With DFT-r2SCAN, we obtain for LiCo2O3 (lithium cobalt oxide) [Immm, #71] a mean atomic volume of 8.8 Å³ per atom.
With DFT-PBEsol, we obtain for the Sr-Rh-Bi compound SrRh2Bi2 [P3221, #154] a mean atomic volume of 26.0 Å³ per atom.
Calculations on Pb2TiO3(CO3) [R-3, #148] with DFT-r2SCAN yield a mean atomic volume of 15.3 Å³ per atom.
With DFT-r2SCAN, we obtain for BaBe4O5 (barium beryllium oxide) [Cmcm, #63] a mean atomic volume of 9.3 Å³ per atom.
With DFT-HSE06, we obtain for LiTlCl4 [P-42c] a mean atomic volume of 31.1 Å³ per atom.
Calculations on Mg2(CN2)Cl2 [C2/m] (no spin) with DFT-r2SCAN yield a mean atomic volume of 14.9 Å³ per atom.
With DFT-PBE, we obtain for Sc3Ti2VSi3 (scandium titanium vanadium silicide) [Pmmn, #59] a mean atomic volume of 17.7 Å³ per atom.
Calculations on RbUBe4P4 [P4/mmm] with DFT-r2SCAN yield a mean atomic volume of 17.0 Å³ per atom.
With r2SCAN+U+rVV10, we obtain for SrMn2O4 (strontium manganese oxide) [P-1, #2] a mean atomic volume of 13.8 Å³ per atom.
With r2SCANh, we obtain for RbLiLu2O4 (rubidium lithium lutetium oxide) [R3m, #160] a mean atomic volume of 14.3 Å³ per atom.
In experiments on ZnBr2 (I41/acd), the volume is 29.42 Å³/atom (diffraction). With r2SCAN+rVV10, we obtain for ZnBr2 (zinc(II) bromide) [P3121, #152] a mean atomic volume of 28.7 Å³ per atom.
Measurements on NbFe6Ge6 (P6/mmm) find a volume of 13.40 Å³/atom (diffraction). With DFT-PBE, we obtain for NbFe6Ge6 (niobium iron germanide) [P6/mmm, #191] a mean atomic volume of 13.6 Å³ per atom.
Calculations on GdLuCu2Se4 (gadolinium lutetium copper selenide) [Pc, #7] with r2SCAN+rVV10 yield a mean atomic volume of 20.6 Å³ per atom.
Calculations on Cs3AlH4I2 [C2, #5] with DFT-r2SCAN yield a mean atomic volume of 32.2 Å³ per atom.
Calculations on the La-Zn-Al compound La2Zn3Al [P6/mmm, #191] with DFT-r2SCAN yield a mean atomic volume of 23.5 Å³ per atom.
With r2SCAN+rVV10, we obtain for RhOF3 [P42/mnm, #136] a mean atomic volume of 11.8 Å³ per atom.
With r2SCAN+rVV10, we obtain for NaDySe2 [R-3m] a mean atomic volume of 25.0 Å³ per atom.
With r2SCAN+U, we obtain for FrMnF3 (francium manganese fluoride) [P63/mmc, #194] a mean atomic volume of 18.1 Å³ per atom.
Calculations on BaNi2F6 [Fm-3m] with DFT-r2SCAN yield a mean atomic volume of 14.1 Å³ per atom.
When La2CuO4 (Cmce) is measured, the volume is 13.58 Å³/atom (diffraction). With DFT-r2SCAN, we obtain for orthorhombic lanthanum copper oxide a mean atomic volume of 13.6 Å³ per atom.
With DFT-r2SCAN, we obtain for YRh3Se (yttrium rhodium selenide) [Pm-3m, #221] (no spin) a mean atomic volume of 19.2 Å³ per atom.
Calculations on Rh2Pt4GeSi [Cm, #8] (no spin) with DFT-r2SCAN yield a mean atomic volume of 14.6 Å³ per atom.
Experiment gives RbLiO (Pnma) a volume of 17.11 Å³/atom (diffraction). Calculations on RbLiO [Pnma] with DFT-PBE yield a mean atomic volume of 17.8 Å³ per atom.
Calculations on Rb3VO4 (rubidium orthovanadate) [I-42m, #121] with r2SCAN+rVV10 yield a mean atomic volume of 20.5 Å³ per atom.
Calculations on HgAuSCl [P21/m, #11] with DFT-r2SCAN yield a mean atomic volume of 26.8 Å³ per atom.
Calculations on Te6ICl2 [Cm, #8] with r2SCAN+rVV10 yield a mean atomic volume of 33.5 Å³ per atom.
Calculations on Fe2CrF6 (iron chromium fluoride) [P2, #3] with r2SCAN+U yield a mean atomic volume of 12.4 Å³ per atom.
With DFT-r2SCAN, we obtain for SrMgSi [Pnma] a mean atomic volume of 25.3 Å³ per atom.
Calculations on Sm2Ti2O7 [Fd-3m] with DFT-r2SCAN yield a mean atomic volume of 12.2 Å³ per atom.
As measured, CrSi2 (P6422) has a volume of 12.02 Å³/atom (diffraction). Calculations on CrSi2 (chromium disilicide) [Fddd, #70] with DFT-PBE yield a mean atomic volume of 11.9 Å³ per atom.
Calculations on NaCrIBr2 [Pnma, #62] with r2SCAN+rVV10 yield a mean atomic volume of 27.2 Å³ per atom.
Calculations on ZnMn6O7 [R-3] with r2SCAN+U yield a mean atomic volume of 10.8 Å³ per atom.